Simulation summary

Q: What does PET-OMat-S (machine-learned potential) give for Au1 Si1 Y1 [P6̄2m, No. 189]?
A: The Voigt–Reuss–Hill shear modulus is 41.93 GPa, the E_VRH is 110.0 GPa, the C11 is 141.1 GPa, the C12 is 61.62 GPa, the C13 is 81.72 GPa and the C33 is 145.8 GPa.

Q: What does PBEsol give for Al1 Ba2 O6 Ta1 [Fm3̄m, No. 225]?
A: The static εr is 22.9.

Task: estimate the HSE06 result for Ag1 Cl3 Li2 [Immm, No. 71].
Answer: atomic volume 19.5 A^3/atom

Task: estimate the PBEsol result for Lu1 Pd2 Sn1 [Fm3̄m, No. 225].
Answer: electron-phonon resistivity at 300 K 42.5 μΩ cm
When it is measured, the resistivity is 64.4 μΩ cm (polycrystal, 300 K, ac van der Pauw four-probe).

Task: estimate the PBEsol result for In2 La3 Zn1 [P4/mmm, No. 123] (+2.25% biaxial strain parallel to (001)) (remark: without LO-TO splitting).
Answer: highest optical phonon frequency at Γ 116 cm-1

Q: What does SevenNet-l3i5 (machine-learned potential) give for Au2 Cs3 P2 Rb1 [Pm, No. 6] (remark: without LO-TO splitting)?
A: The highest optical phonon frequency at Γ is 290 cm-1.

Q: What does r2SCAN give for Al2 Ga1 N3 [I4/mmm, No. 139] (pressurized to 5 GPa)?
A: The (V − V0)/V0 is -1.786 %.

Task: estimate the PBEsol result for Ru1 Zr4 [I4/m, No. 87] (remark: without LO-TO splitting).
Answer: highest optical phonon frequency at Γ 212 cm-1

Task: estimate the rVV10 result for As1 P1 [P3̄m1, No. 164] (pressurized to 2 GPa).
Answer: atomic volume 22.0 A^3/atom

Task: estimate the r2SCAN result for hexagonal Mg₃BN₃ (-1.5% uniaxial deformation along [11̄00]) (remark: without LO-TO splitting).
Answer: highest optical phonon frequency at Γ 1852 cm-1

Task: estimate the HSE06 result for Bi1 Ir1 Ti6 [Pm3̄, No. 200] (+0.5% biaxial strain parallel to (001)) (remark: without LO-TO splitting).
Answer: highest optical phonon frequency at Γ 345 cm-1

Q: What does LDA give for MgZnCd2Te4 [Cm] (+3% biaxial strain in the (010) plane, other dimensions held)?
A: The calculated band gap Eg is 0.86 eV.

Q: What does HSE06 give for Al1 La1 Li2 Te4 [P2/m, No. 10]?
A: The calculated band gap Eg is 0.72 eV.

Task: estimate the SevenNet-l3i5 (machine-learned potential) result for Ca1 Ge1 Ir2 Si1 [I4mm, No. 107].
Answer: atomic volume 17.8 A^3/atom

Task: estimate the MACE-MPA-0 (machine-learned potential) result for As4 B3 In2 Sb1 [Cm, No. 8].
Answer: incompressibility 66 GPa

Task: estimate the rVV10 result for Pt1 S4 Se2 Te2 Zr3 [P1, No. 1].
Answer: lowest zone-centre optic mode frequency (negative when imaginary) 40.00 cm-1